HISS gives the α-Li2O(311) surface (18.0-Å-thick slab) an E_vac − E_CBM of 1.1 eV.
MS2 gives a sulfur dopant on a selenium site (S_Se) in ordered Ta0.5Nb0.5Se4 (P422) (12.5% S doping) a mean density of states in a window of roughly ±0.4 eV centred on EF of 0.246 states/eV per atom.
r2SCAN gives a mercury dopant on a silver site (Hg_Ag) (site 4 of 6) in AuAg3In2 (P3m1) (sublattice concentration 1/24) a lattice parameter along the a axis of 3.054 Å, a unit-cell parameter c of 29.44 Å, an average distance from the impurity site to the 12 nearest atoms of 3.050 Å and a ΔV/V (per-atom volumes) of 0.551 %.
As measured, bulk MgGeO3 (Pbca) has an optical gap of 5.68 eV (polycrystal, 295 K, diffuse reflectance). HISS+SOC gives the post-perovskite MgGeO3(110) surface (8.1-Å-thick slab) a computed VBM–CBM gap of 4.7 eV.
SCAN predicts that V2W2B3C (Cm) has a mean density of states in a window of roughly ±0.4 eV centred on EF of 0.443 states/eV per atom.
HSE06 predicts that a phosphorus dopant on a tin site (P_Sn) (site 1 of 2) in CsRbMgSn (Amm2) (sublattice concentration 1/8) has a computed largest energy gap near the Fermi level of 0.353 eV and a computed energy gap between occupied and unoccupied states of 0.000 eV.
r2SCAN gives TiV3Ru2Si4 (Amm2) (remark: doubtful: the cell and its end members may not have kept one structure) a mixing energy relative to Ti2RuSi2 and V2RuSi2 in the P4/mbm structure of 13.75 meV atom⁻¹.
BEEF-vdW gives Hf4FeNiAs2 (Pm) a mean density of states in a window of roughly ±0.4 eV centred on EF of 0.712 states/eV per atom.